DFT results

| crystal | symmetry | case | theory | volume per atom [Å^3/atom] | measured |
|---|---|---|---|---|---|
| bct Sn | I4/mmm | - | DFT-PBE | 27.9 | volume = 29.51 Å³/atom (diffraction) |
| SrSeS | Cmmm | (1+1) SL | DFT-PBEsol | 27.1 | - |
| BaCaNCl | R3m | - | DFT-PBE | 23.4 | - |
| ordered In0.5Ga0.5N | Cm | - | PET-OMat-S (machine-learned potential) | 13.8 | - |
| ordered Sn0.5Si0.5O2 | P-421m | - | rigid-ion Morse (force field) | 10.1 | - |
| NiPd | P-6m2 | 1 + 1 superlattice | PET-OMat-S (machine-learned potential) | 13.3 | - |
| CaCdAsH | P4/mmm | (2+2) SL | DFT-PBEsol | 19.5 | - |
| ordered NiSe0.5S0.5 | P-6m2 | (1+1) SL | RPBE | 15.0 | - |
| ordered NaAgTe0.5Se0.5 | P4/nmm | (2+2) SL | SevenNet-0 (machine-learned potential) | 24.4 | - |
| ordered Sn0.125Ge0.125Si0.75 | P3m1 | (1+1) SL | r²SCAN+rVV10+SOC | 21.9 | - |
| In3PSb2 | P3m1 | - | WC | 32.0 | - |
| MnCoPt3Ni3 | Pmmm | (2+2) SL | DFT-PBEsol | 12.5 | - |
| SnPbCSi | Pmm2 | (1+1) SL | DFT (LDA) | 21.7 | - |
| CuAu-I ordered In0.5Ga0.5As | P-4m2 | - | MACE-MPA-0 (machine-learned potential) | 26.8 | - |
| ScInGaN3 | Cm | - | DFT-PBE | 14.0 | - |
| PtAg4 | R-3m | - | PET-OMat-S (machine-learned potential) | 17.1 | - |
| ordered ZrTa0.5Nb0.5N2 | Cm | (1+1) SL | DFT-PBEsol | 11.1 | - |
| ordered GaSb0.5As0.5 | P-4m2 | (2+2) SL | DFT-PBE | 26.8 | - |
| monoclinic YHO2 | - | - | DFT-PBEsol | 10.8 | - |
| ZrTi | P-3m1 | 2 + 2 superlattice | revPBE | 20.8 | - |
| K2TlInO2Se2 | Pmm2 | (2+2) SL | PBE+D3 | 27.1 | - |
| YbTlSSe | R3m | - | DFT-PBEsol | 25.3 | - |
| FeMnPdNi | Pmmm | - | DFT-PBEsol | 12.4 | - |
| TiCoPtCu | Pmmm | - | DFT-PBEsol | 12.7 | - |